{"compound": "Ca1 La1 Pt2 Zn2", "space_group": "P-3m1", "method": "DFT (PBEsol)", "remark": "doubtful", "average DOS within approximately ±0.2 eV of the Fermi level [states/eV per atom]": 0.540}
{"compound": "Au4 Ba1 Pt1", "space_group": "Cmmm", "system": "at 4 GPa", "method": "DFT (PBEsol)", "average DOS within approximately ±0.2 eV of the Fermi level [states/eV per atom]": 0.277}
{"compound": "beta-yttrium trialuminide", "experiment": "YAl3 (P63/mmc): formation enthalpy = -185.6 kJ/mol (Calvet calorimetry)", "method": "DFT (PBEsol)", "E_form [eV per atom]": -0.46}
{"compound": "Al1 C1 Nb1 Zr1", "space_group": "P-6m2", "method": "PET-MAD-S 1.6 (machine-learned potential)", "remark": "without LO-TO splitting", "highest-frequency Γ mode without LO–TO splitting [cm⁻¹]": 614}
{"compound": "RbNaZn2P2", "space_group": "P4mm", "method": "optB88-vdW", "harmonic mean of the directional hole effective masses [m_e]": 0.494}
{"compound": "Al1 P1 Se4", "space_group": "I-4", "system": "on the lattice of AlPS4", "method": "DFT-LDA", "calculated direct gap Eg,dir [eV]": 0.858}
{"compound": "Ba1 Lu3", "space_group": "P4/mmm", "method": "r2SCAN meta-GGA", "E_form [eV per atom]": 0.23}
{"compound": "ilmenite-type calcium metaplumbate", "method": "r2SCAN meta-GGA", "remark": "without LO-TO splitting", "highest-frequency Γ mode without LO–TO splitting [cm⁻¹]": 553}
{"compound": "RbKPtC2", "space_group": "P3m1", "method": "DFT (PBEsol)", "incompressibility [GPa]": 42}
{"compound": "As2Se3", "space_group": "P-3m1", "system": "+2.4% biaxial strain in the (0001) plane", "experiment": "unstrained As2Se3 (amorphous): density = 4.65 g/cm³", "method": "HSE06+D3", "lattice parameter along the a axis [Å]": 3.825, "lattice parameter c [Å]": 9.442, "mass density [g/cc]": 5.368, "nearest-neighbor distance averaged over all atoms [Å]": 2.656, "shortest Se nearest-neighbour distance [Å]": 2.621, "distance from selenium to the furthest atom in its first coordination sphere [Å]": 2.796}
{"compound": "Ag3 Cu3 La4 Pt2", "space_group": "Fmm2", "method": "PET-OMat-S (machine-learned potential)", "remark": "doubtful: the cell and its end members may not have kept one structure", "mixing energy relative to La2PtCu3 and La2PtAg3 in the Pmm2 structure [meV per atom]": 15.10}
{"compound": "Hf1 Ni1 Si1", "space_group": "Pnma", "method": "DFT (PBEsol)", "mass density [g/cc]": 10.32, "nearest-neighbor distance averaged over all atoms [Å]": 2.445, "lattice parameter along the a axis [Å]": 6.362, "lattice parameter b [Å]": 3.754, "lattice parameter c [Å]": 7.151, "mean bond length between the Ni site and its 4 nearest neighbours [Å]": 2.373}